First-principles data

PBE+D3(BJ) predicts that tetragonal Sr2CuO2Br2 (I4/mmm, no. 139) (+2.25% [001] uniaxial strain, lateral dimensions fixed) has a density of states within about 0.2 eV of the Fermi level of 0.127 states/eV per atom and an energy relative to the unstrained cell of 0.335 meV/atom.
GLLB-SC predicts that cubic Sr3CdF8 (Pm-3m, no. 221) has a calculated band gap of 8.8 eV.
LDA predicts that trigonal Mo3ReS4Se4 (P3m1, no. 156) (biaxial ε_∥ = -1%, (0001) plane) has a density of states within about 0.4 eV of the Fermi level of 0.245 states/eV per atom.
rSCAN predicts that rhombohedral HfCrNO (R3m, no. 160) has a density of states within about 0.2 eV of the Fermi level of 0.365 states/eV per atom, a mean Fermi velocity of 2.950 10⁵ m/s, a spin polarisation near the Fermi level of -98.13 % and a largest spin moment on one atom of 1.309 μB.
GGA-PBEsol predicts that tetragonal MnAu2 (I4/mmm, no. 139) has a magnetic moment of 1.3 μB/atom. In experiments on it, the saturation moment per atom is 1.16 μB (tetragonal, in a saturating field, field-induced ferromagnetic state, extrapolated to infinite field and 0 K, magnetization).
GGA-PBEsol gives cubic TaIr3 (Pm-3m, no. 221) (in the unit cell of CrIr3) a mean distance to the nearest neighbour of 2.672 Å and a mean distance from the Ta site to its 12 nearest neighbours of 2.672 Å.
GLLB-SC predicts that orthorhombic InAl2N3 (Cmc21, no. 36) (biaxial ε_∥ = -1%, (001) plane) has an electron effective mass of 0.29 m_e.
GGA-PBEsol gives cubic BaZrO3 (Pm-3m) (-0.8% uniaxial strain along [111]) a calculated band gap of 3.1 eV. Experiment gives unstrained BaZrO3 (Pm-3m) a band gap of 5.02 eV (powder, diffuse reflectance).
PET-OMAD-S (machine-learned potential) gives monoclinic Si3Ge7C2 (Cm, no. 8) a shear modulus (Hill average) of 51.80 GPa, a Young's modulus (Hill average) of 130.8 GPa, a Poisson's ratio (Hill average) of 0.263, a Vickers hardness (empirical estimate) of 7.823 GPa, a longitudinal speed of sound in a polycrystal of 5.816 km/s and a transverse speed of sound in a polycrystal of 3.299 km/s.
rigid-ion Morse (force field) predicts that orthorhombic perovskite ScAlO3 (+2.4% equibiaxial strain in (001), other strain components zero) has an energy relative to the unstrained cell of 17.37 meV/atom and a mean in-plane stress, positive in tension of 11.44 GPa.
rev-vdW-DF2 predicts that CuO (P63mc) has a density of states within about 0.2 eV of the Fermi level of 1.159 states/eV per atom, a mean Fermi velocity of 2.224 10⁵ m/s and an energy relative to the P4/nmm structure of -19.82 meV/atom.
MACE-MPA-0 (machine-learned potential) gives cubic ZrOS (F-43m, no. 216) a volume of 16 Å³/atom. Experiment gives ZrOS (P213) a volume of 15.40 Å³/atom (diffraction).
GFN1-xTB (tight binding) predicts that hcp Ir (P63/mmc, no. 194) (at 20 gigapascals) has a volume of 14 Å³/atom. In experiments on Ir (Fm-3m) at ambient pressure, the volume is 14.15 Å³/atom (diffraction).
GGA-PBE gives orthorhombic ScCrBC (Pmmn, no. 59) a volume of 11 Å³/atom.
HSE06@PBE gives monoclinic BaPb7Zn4S12 (Pm, no. 6) a calculated smallest direct gap of 2.148 eV.
PET-OMat-S (machine-learned potential) predicts that trigonal In2GaAl3Sb6 (P3m1, no. 156) has a lowest optical phonon at the zone centre (negative if imaginary) of 24.18 cm⁻¹.